Calculated properties

scandium manganese silver carbide (Sc2MnAgC) [P4/mmm], +1% axial strain in the [001] direction by r²SCAN+rVV10 -> density of electronic states g(E) within roughly 0.4 eV on either side of the Fermi level 0.478 states/eV per atom, maximum local spin moment 3.139 μ_B
Al1 B2 P3 [P3m1], under 5 GPa by GGA-PBEsol -> density of electronic states g(E) within roughly 0.4 eV on either side of the Fermi level 0.148 states/eV per atom
Sc-Zn compound ScZn2 [Fd-3m] by HSEsol -> density of electronic states g(E) within roughly 0.4 eV on either side of the Fermi level 0.592 states/eV per atom
platinum ruthenium nickel silicide (PtRuNi2Si2) [P4mm] by r²SCAN -> density of electronic states g(E) within roughly 0.4 eV on either side of the Fermi level 0.707 states/eV per atom
ZrTe2 [Fd-3m], on the lattice of TiTe2 by HSE -> density of electronic states g(E) within roughly 0.4 eV on either side of the Fermi level 0.172 states/eV per atom
Nb1 Pt3 Se2 Te6 [P3m1] by r²SCAN-L -> density of electronic states g(E) within roughly 0.4 eV on either side of the Fermi level 0.586 states/eV per atom
C6 Mo1 Nb2 Ta1 Ti2 [C2], under biaxial strain of -1.5% in the (001) plane by MN15-L -> density of electronic states g(E) within roughly 0.4 eV on either side of the Fermi level 0.300 states/eV per atom
Sr3Cu2AgAs3 [R32] by BEEF-vdW -> density of electronic states g(E) within roughly 0.4 eV on either side of the Fermi level 0.190 states/eV per atom, maximum zone-centre vibrational frequency of the computational cell 200.1 cm⁻¹
Ge1 Mo2 Si7 W2 [I4mm] by HISS+SOC -> density of electronic states g(E) within roughly 0.4 eV on either side of the Fermi level 0.056 states/eV per atom
Ga7 N3 Sb4 [R3] by GGA-PBEsol -> density of electronic states g(E) within roughly 0.4 eV on either side of the Fermi level 0.187 states/eV per atom
Pb4Se5S3 [Cm] by GGA-PBEsol -> density of electronic states g(E) within roughly 0.4 eV on either side of the Fermi level 0.546 states/eV per atom, maximum zone-centre vibrational frequency of the computational cell 243.5 cm⁻¹, mixing enthalpy with respect to Fd-3m PbS2 and Fd-3m PbSe2 1.861 meV/atom
silver tungsten molybdenum oxide (Ag2W3Mo3O16) [C2] by SG4 -> density of electronic states g(E) within roughly 0.4 eV on either side of the Fermi level 0.194 states/eV per atom
Ni-Ga-Al compound Ni3Ga2Al [P4/mmm] by DFT-LDA -> density of electronic states g(E) within roughly 0.4 eV on either side of the Fermi level 0.460 states/eV per atom
Y-Zn-Al-In compound Y6Zn2AlIn3 [I4mm] by DFT-LDA -> density of electronic states g(E) within roughly 0.4 eV on either side of the Fermi level 0.639 states/eV per atom
C14 Be2V [P63/mmc] by DFT-LDA -> density of electronic states g(E) within roughly 0.4 eV on either side of the Fermi level 0.787 states/eV per atom
magnesium gold fluoride (MgAuF4) [P2_1/c] by r²SCAN -> density of electronic states g(E) within roughly 0.4 eV on either side of the Fermi level 0.283 states/eV per atom
La-Ga-Al compound LaGa2Al2 [Fmmm] by rev-vdW-DF2 -> density of electronic states g(E) within roughly 0.4 eV on either side of the Fermi level 0.442 states/eV per atom
C6 Si5 W1 [P3m1] by MS-PBEl -> density of electronic states g(E) within roughly 0.4 eV on either side of the Fermi level 0.178 states/eV per atom
Zr-Sc-Bi compound ZrSc7Bi4 [I-42m] by SOGGA -> density of electronic states g(E) within roughly 0.4 eV on either side of the Fermi level 0.879 states/eV per atom
strontium manganese germanide (SrMnGe) [P4/nmm] by GGA-PBEsol -> density of electronic states g(E) within roughly 0.4 eV on either side of the Fermi level 0.718 states/eV per atom, spin polarization near EF -26.71 %, maximum zone-centre vibrational frequency of the computational cell 281.8 cm⁻¹, maximum local spin moment 2.258 μ_B; vs measured: ordered moment = 3.29 μB (powder, for Mn, neutron diffraction)
TiNb5W2Al4 [I4mm] by r²SCAN-L -> density of electronic states g(E) within roughly 0.4 eV on either side of the Fermi level 0.725 states/eV per atom, mixing enthalpy with respect to P4/mmm Ti3WAl2 and P4/mmm Nb3WAl2 -2.413 meV/atom
Y-Ni-Al compound YNi3Al4 [Im-3m] by WC -> density of electronic states g(E) within roughly 0.4 eV on either side of the Fermi level 0.961 states/eV per atom
Zr2SiGe [Pmn21] by HSE -> density of electronic states g(E) within roughly 0.4 eV on either side of the Fermi level 0.225 states/eV per atom, maximum zone-centre vibrational frequency of the computational cell 357.8 cm⁻¹
Hf-Zr-Ti-Sn compound Hf4ZrTiSn2 [I4/mmm] by GAM -> density of electronic states g(E) within roughly 0.4 eV on either side of the Fermi level 1.189 states/eV per atom, mixing enthalpy with respect to I4/mmm Zr5TiSn2 and I4/mmm Hf5TiSn2 3.642 meV/atom